First-principles data

| formula | symmetry | system | experiment | functional | result |
|---|---|---|---|---|---|
| Pt9AlSn2 | #123 | - | - | MACE-MPA-0 (machine-learned potential) | elastic constant C44 71.10 GPa; Poisson's ratio (Hill average) 0.372; longitudinal speed of sound in a polycrystal 4.122 km/s; transverse speed of sound in a polycrystal 1.862 km/s; elastic Debye temperature 247.2 K |
| TlCuGa2Te4 | I-42m | - | - | r²SCAN | volume 32.8 Å³ per atom |
| zinc-blende CdTe | F-43m | +4.5% shear strain between [001] and [110] | - | DFT-LDA | energy relative to the unstrained cell 4.586 meV/atom; shear stress 1.002 GPa |
| Sc5In2N7 | C2/m | C2/m order with 38% unlike pairs | - | PET-OMAD-S (machine-learned potential) | bulk modulus 191 GPa |
| CrB-type molybdenum monoboride | - | uniaxial strain ∥ [010]: +1.6% | unstrained MoB (I41/amd): volume 10.23 Å³/atom (diffraction) | r2SCAN+D3(BJ)-ATM | volume 10.3 Å³ per atom |
| Zr3Ga | #221 | - | - | SevenNet-0 (machine-learned potential) | energy of formation -0.32 eV per atom |
| gallium orthotantalate | #113 | - | - | RPA@r2SCAN | energy relative to the Cmmm order 3.591 meV/atom |
| ZrTiSe2H2Br2 | #160 | under biaxial strain of -2.25% in the (0001) plane | - | evGW0@PBEsol | theoretical band gap 2.71 eV |
| lithium gallium nitride | #206 | - | optical gap 4.15 eV (optical absorbance) | WC | theoretical smallest direct gap 2.579 eV |
| MnBSbO | #26 | in the unit cell of MnBAsO | - | PBEsol+DMFT | largest lasting moment of a d shell in the paramagnet 3.787 μB; largest instantaneous moment of a d shell 3.908 μB |
| Ti3Ag3Pd2 | #166 | - | - | EAM (force field) | lowest optical phonon at the zone centre (negative if imaginary) 76.31 cm⁻¹ |
| Co3Ni5Si4 | #156 | - | - | r²SCAN | energy of formation -0.41 eV per atom |